Computed values

Within r2SCAN+D3(BJ)-ATM, Hf3O8Sr2 [C2/m] is found to have a hole mass (harmonic mean over directions) of 2.610 m_e.
Within WC, Br5CsLi3Rb [Cm] is found to have a transverse speed of sound in a polycrystal of 1.476 km/s and an elastic Debye temperature of 158.9 K.
Within Stillinger-Weber (force field), Hg3SSe2 [Cmc21] is found to have a volume of 27.1 Å³/atom.
Within DFT (r2SCAN), Hf2La2O7 [C2/m] is found to have a shear modulus (Hill average) of 25.17 GPa, a Young's modulus (Hill average) of 70.13 GPa, a Poisson's ratio (Hill average) of 0.393, a longitudinal speed of sound in a polycrystal of 4.766 km/s and a transverse speed of sound in a polycrystal of 2.002 km/s.
AgMgSr4 [P4/mmm] was studied in MACE-MPA-0 (machine-learned potential), where its formation energy equals -0.11 eV/atom.
Within HISS+SOC, AuH5Rb2 [I4mm] (+3.6% biaxial strain in (001), no Poisson relaxation) is found to have a calculated smallest direct gap of 2.955 eV, an energy relative to the unstrained cell of 4.515 meV/atom and a mean in-plane stress, positive in tension of 0.940 GPa.
CuIr2 [I4/mmm] was studied in PET-OMAD-S (machine-learned potential), where its elastic constant C44 equals 138.2 GPa, its Poisson's ratio (Hill average) equals 0.249, its longitudinal speed of sound in a polycrystal equals 4.873 km/s, its transverse speed of sound in a polycrystal equals 2.817 km/s and its elastic Debye temperature equals 392.4 K.
Within hybrid DFT (HSE06), AlGeNi5 [P4/mmm] (remark: doubtful: it relaxed to a cell whose proportions differ from the given one's by over 8%) is found to have a calculated band gap of 0.00 eV.
Within DFT (LDA), LiNbO3-type GeO3Zn [R3c] is found to have a calculated smallest direct gap of 1.822 eV.
Within hybrid DFT (HSE06), SrCaGe2Se4 [P2/m] (+2.4% biaxial strain in the (001) plane) is found to have a calculated smallest direct gap of 1.885 eV.
MgTeO4 [I-4] was studied in DFT-PBEsol (remark: doubtful), where its lowest optical phonon at the zone centre (negative if imaginary) equals 95.28 cm⁻¹.
Al2GaY [P4/mmm] was studied in DFT-PBEsol, where its resistivity times mean free path, ρλ (in the basal plane) equals 11.98 10⁻¹⁶ Ω m², its resistivity times mean free path, ρλ (along c) equals 11.35 10⁻¹⁶ Ω m², its Poisson's ratio (Hill average) equals 0.208, its longitudinal speed of sound in a polycrystal equals 5.690 km/s, its transverse speed of sound in a polycrystal equals 3.456 km/s and its elastic Debye temperature equals 428.5 K.
Within optB88-vdW, Ca4CdSi4Zn3 [Imm2] (remark: doubtful: it includes the strain energy of another functional's geometry) is found to have a formation energy of -0.47 eV/atom.
Ga4Te3Se3 [P1] (at 8 GPa) was studied in hybrid DFT (HSE06), where its calculated smallest direct gap equals 1.680 eV.
Within DFT-PBEsol, AsTe [I4/mmm] is found to have a lattice constant a of 5.869 Å, a lattice constant c of 6.145 Å, a density of 6.356 g/cm³ and a mean distance to the nearest neighbour of 2.718 Å.
BaCa2P2 [P-3m1] (-1.5% uniaxial strain along [11-20]) was studied in MS-PBEl, where its volume equals 31.6 Å³/atom.
Fe2RhTa [I4/mmm] was studied in DFT-PBEsol, where its density equals 12.34 g/cm³, its mean distance to the nearest neighbour equals 2.597 Å, its lattice constant a equals 3.673 Å, its lattice constant c equals 7.892 Å and its mean distance from the Ta site to its 12 nearest neighbours equals 2.663 Å.
Cl3Sc [Pm-3m] was studied in DFT (LDA), where its calculated band gap equals 2.53 eV.
Within DFT-PBEsol, chalcopyrite BCuS2 (under uniaxial strain of +4.5% in the [001] direction) is found to have a lattice constant a of 4.877 Å, a lattice constant c of 9.417 Å, a density of 4.107 g/cm³, a mean distance to the nearest neighbour of 2.026 Å, a shortest distance from B to its first shell of neighbours of 1.955 Å and a longest distance from B to its first shell of neighbours of 1.955 Å. Experiment gives unstrained BCuS2 (I-42d) a = 5.044, c = 8.947 Å (powder X-ray diffraction).
AsTe2 [C2/m] ([001], [010] shear strain component = +3%) was studied in DFT (LDA), where its energy relative to the unstrained cell equals 0.576 meV/atom and its shear stress equals 0.299 GPa.
Ca4AuZn [P4/mmm] was studied in DFT (r2SCAN), where its phonon-limited resistivity at 300 K equals 18.9 μΩ cm.
Within DFT (LDA), As2BeIn2P2Sn [C2] is found to have a volume of 23.1 Å³/atom.
Within AM05, NaGeO6I [P312] is found to have a volume of 13.0 Å³/atom.
P3O4Br [P4/mmm] was studied in hybrid DFT (HSE06), where its mean electron effective mass equals 0.20 m_e.